Computed values

| crystal | space group | system | method | magnetic moment [μB/atom] | experiment |
|---|---|---|---|---|---|
| PdCo3 | Pmmm | - | GGA-PBE | 1.37 | - |
| BaFeO3 | No. 194 | +6.75% [1-100]/[11-20] shear strain | DFT-LDA | 0.40 | unstrained BaFeO3 (cubic perovskite, Pm-3m): saturation moment per atom = 0.7 μB (powder, in a saturating field, magnetisation) |